PtBrCl (space group P-1, no. 2), compare: mixture; LDA; volume in LDA 22.83 Å³ per atom; formation energy in LDA -0.356 eV per atom
LuOCl (lutetium oxychloride) (space group P4/nmm, no. 129), compare: structure; LDA; volume in LDA 15.00 Å³ per atom; formation energy in LDA -3.329 eV per atom; vs experiment: LuOCl (R-3m): formation enthalpy -981 kJ/mol (powder, 298 K, oxide melt drop solution calorimetry)
Ba2NiTaO6 (space group R-3m), compare: mixture; LDA; volume in LDA 13.12 Å³ per atom; formation energy in LDA -2.763 eV per atom; largest moment on an atom in LDA 1.55 μB
LiSrVO4 (lithium strontium vanadate) (space group P21/c, no. 14), compare: mixture; LDA; volume in LDA 12.77 Å³ per atom; formation energy in LDA -2.947 eV per atom
ZrPtSi (space group Pnma, no. 62), compare: mixture; LDA; volume in LDA 15.76 Å³ per atom; formation energy in LDA -1.245 eV per atom; vs experiment: volume 16.17 Å³/atom (295 K, diffraction)
Ni2Mo3O8 (space group P63mc, no. 186), compare: mixture; LDA; volume in LDA 10.22 Å³ per atom; formation energy in LDA -1.823 eV per atom; largest moment on an atom in LDA 1.25 μB
TaSCl3 (space group P-1), compare: mixture; LDA; volume in LDA 23.47 Å³ per atom; formation energy in LDA -1.371 eV per atom
Ho4OsZn3 (space group Im-3m, no. 229), compare: mixture; LDA (remark: 4f levels left out); volume in LDA 19.46 Å³ per atom; formation energy in LDA -0.346 eV per atom
BeCN2 (space group I-4m2), compare: structure; LDA; volume in LDA 9.09 Å³ per atom; formation energy in LDA -0.643 eV per atom
Sr2Ac6O11 (space group R-3m, no. 166), compare: mixture; LDA; volume in LDA 17.33 Å³ per atom; formation energy in LDA -3.471 eV per atom
Co2TaAl (space group Fm-3m), compare: mixture; LDA; volume in LDA 12.36 Å³ per atom; formation energy in LDA -0.493 eV per atom; largest moment on an atom in LDA 0.68 μB
Ta7Ni7B2P5 (space group Amm2), compare: mixture; LDA; volume in LDA 11.85 Å³ per atom; formation energy in LDA -0.807 eV per atom
Cs2Rb2Al5F19 (space group P4/mmm, no. 123), compare: mixture; LDA; volume in LDA 13.51 Å³ per atom; formation energy in LDA -3.608 eV per atom
Tl2SiTeO6 (space group P-31c, no. 163), compare: mixture; LDA; volume in LDA 15.24 Å³ per atom; formation energy in LDA -1.708 eV per atom
U2ONS2 (space group P-4m2, no. 115), compare: mixture; LDA; volume in LDA 14.94 Å³ per atom; formation energy in LDA -2.082 eV per atom; largest moment on an atom in LDA 1.14 μB
c-Zr3N4 (space group I-43d), compare: structure; LDA; volume in LDA 10.54 Å³ per atom; formation energy in LDA -1.906 eV per atom; vs experiment: volume 10.94 Å³/atom (diffraction)
WNiIr (space group P21/m, no. 11), compare: mixture; LDA; volume in LDA 13.09 Å³ per atom; formation energy in LDA -0.245 eV per atom
NaOs2P2 (space group I4/mmm, no. 139), compare: mixture; LDA; volume in LDA 15.10 Å³ per atom; formation energy in LDA -0.373 eV per atom
YWO4Br (space group P-1), compare: mixture; LDA; volume in LDA 16.62 Å³ per atom; formation energy in LDA -2.753 eV per atom
Li2Fe4S7 (space group P1, no. 1), compare: mixture; LDA; volume in LDA 15.13 Å³ per atom; formation energy in LDA -0.535 eV per atom; largest moment on an atom in LDA 0.00 μB
Li2AuCl3 (space group R-3m, no. 166), compare: mixture; LDA; volume in LDA 17.84 Å³ per atom; formation energy in LDA -1.425 eV per atom
KNa2Sb (space group Fm-3m, no. 225), compare: mixture; LDA; volume in LDA 26.60 Å³ per atom; formation energy in LDA -0.494 eV per atom
Mg3B4O9 (space group C2/c), compare: mixture; LDA; volume in LDA 9.37 Å³ per atom; formation energy in LDA -2.849 eV per atom
ordered Ba0.5Ca0.5Cl2 (space group C2/c, no. 15), compare: mixture; LDA; volume in LDA 27.76 Å³ per atom; formation energy in LDA -2.708 eV per atom